| crystal | space group | system | method | remark | result | expt. |
|---|---|---|---|---|---|---|
| Hf2SnSSe5 | Cm | +2% uniaxial strain along [010] | vdW-DF2 | - | lowest optical phonon at the zone centre (negative if imaginary) 31.28 cm⁻¹ | - |
| cubic CrTiCoSi | F-43m | - | WC | - | net moment 0.24 μB per atom | - |
| cubic BaRaCaSeO6 | F-43m | - | PBEsol+D3(BJ) | doubtful | hole mass (harmonic mean over directions) 1.857 m_e | - |
| hexagonal Hf4GeC2S | P-6m2 | - | r²SCAN | - | resistivity from phonons at 300 K (in the basal plane) 34.46 μΩ cm; resistivity from phonons at 300 K (along c) 70.83 μΩ cm; electron-phonon coupling constant λ 0.694; electrons' mean free path at 300 K 5.059 nm | - |
| cubic Ag3Co4Si4 | I-43m | - | MS-B86bl | - | volume 14.4 Å³ per atom | - |
| rhombohedral Pb2TeBr2 | R-3m | - | rVV10 | - | hole mass (harmonic mean over directions) 0.640 m_e; shear modulus (Hill average) 11.52 GPa; Young's modulus (Hill average) 29.82 GPa; elastic constant C11 46.58 GPa; elastic constant C12 15.33 GPa | - |
| L21 TaNi2Ga | - | - | HSE12s | without LO-TO splitting | top optical phonon 200 cm⁻¹ | - |
| hexagonal KMgSb | P63/mmc | - | r²SCAN | - | volume 34.7 Å³ per atom | KMgSb (P4/nmm): volume = 31.65 Å³/atom (diffraction) |
| Sr2IrCd | Cm | +2.25% biaxial strain in the (001) plane | GGA-PBEsol | - | lowest optical phonon at the zone centre (negative if imaginary) 78.41 cm⁻¹ | - |
| cubic Hf3ZrCN3 | Pm-3m | - | WC | - | density of states within about 0.2 eV of the Fermi level 0.281 states/eV per atom | - |
| Mg2Al2Te4Se | P-3m1 | -0.5% uniaxial strain along [1-100] | r2SCAN+D3(BJ) | without LO-TO splitting | top optical phonon 419 cm⁻¹ | - |
| rhombohedral Zn3Sc2O6 | R3m | - | PET-OMat-S (machine-learned potential) | without LO-TO splitting | top optical phonon 668 cm⁻¹ | - |
| tetragonal AuCu2Zn | I-4m2 | - | HSEsol | - | density of states within about 0.2 eV of the Fermi level 0.228 states/eV per atom; mean Fermi velocity 14.12 10⁵ m/s | - |
| trigonal GaBNSb | P3m1 | ε_biax = +3.6% in the (0001) plane | r²SCAN | - | mean in-plane stress, positive in tension 8.524 GPa | - |
| cubic Al4N3P | P-43m | ε_biax = +2.25% in the (001) plane | r²SCAN | - | density 2.927 g/cm³; mean distance to the nearest neighbour 2.004 Å; shortest distance from P to its first shell of neighbours 2.207 Å; longest distance from P to its first shell of neighbours 2.207 Å; strain normal to the (001) plane -2.357 % | - |
| trigonal MgAs2O6 | P-31m | - | DD-r2SCANH | - | computed smallest direct gap 7.239 eV | - |